Pt2Cu3Al3 (P-6m2) was studied in PBEsol, where its volume equals 14.7 Å^3/atom.
1T-PtSe2 (P-3m1) (at 2 GPa) was studied in PBE, where its density of states N(E) averaged over approximately E_F ± 0.2 eV equals 0.241 states/eV per atom.
Within PBE, ordered Sn0.5Ge0.25Si0.25O2 (I-4, #82) is found to have a ΔE_f of -1.76 eV atom⁻¹.
Within PET-MAD-S 1.6+D3(BJ) (machine-learned potential), a nanosheet of SnZrS4 (+3% in-plane uniaxial strain perpendicular to the shortest lattice vector, other dimensions fixed) is found to have an E_strain of 6.555 meV per atom and an in-plane uniaxial stress (+ tensile, − compressive) of 1.794 N/m.
Within MACE-MPA-0+D3(BJ) (machine-learned potential), CdI2-type SnSe2 (-1.5% (0001) biaxial strain) (remark: without LO-TO splitting) is found to have an ω_max(Γ) of 219 1/cm.
Within r2SCAN, Pd2CaGe2 (I4/mmm, #139) (remark: doubtful: it includes the strain energy of another functional's geometry) is found to have a ΔE_f of -0.73 eV atom⁻¹.
YLu (R-3m, #166) was studied in PBEsol, where its ΔE_f equals 0.04 eV atom⁻¹.
Within PBEsol, a sheet of BiSBr (remark: without LO-TO splitting) is found to have an ω_max(Γ) of 239 1/cm.
ordered Sn0.5Ge0.5S (Pmn2_1, #31) was studied in rVV10, where its frequency of the lowest Γ-point optical mode (negative values denote imaginary frequencies) equals 39.96 1/cm.
Within r2SCAN, ordered SnSe1.2Te0.8 (P3m1, #156) (remark: doubtful: it includes the strain energy of another functional's geometry) is found to have a ΔE_f of -0.27 eV atom⁻¹.
BaDyFe4O7 (P21) was studied in PBE+U, where its volume equals 14.4 Å^3/atom.
TiSiO4 (Pmc2_1, #26) was studied in rigid-ion Morse (force field), where its volume equals 19.0 Å^3/atom.
Within PET-OMAD-S (machine-learned potential), ordered Sn0.5Ge0.5 (I-4m2, #119) (-1% (110) biaxial strain) is found to have a volume of 22.3 Å^3/atom.
Within HSE06@PBE, HgSiN2 (Pna2_1, #33) (2.5 GPa) is found to have a calculated direct gap E_g,dir of 2.085 eV.
Ta7W (P2/m, #10) was studied in PBEsol, where its calculated E_gap equals 0.00 eV.
In the lab, unstrained InI (Cmcm) shows a volume of 37.20 Å³/atom (diffraction). InI (Cmcm, #63) (uniaxially strained by -1.6% along [010]) was studied in PET-OMat-S+D3(BJ) (machine-learned potential), where its volume equals 35.5 Å^3/atom.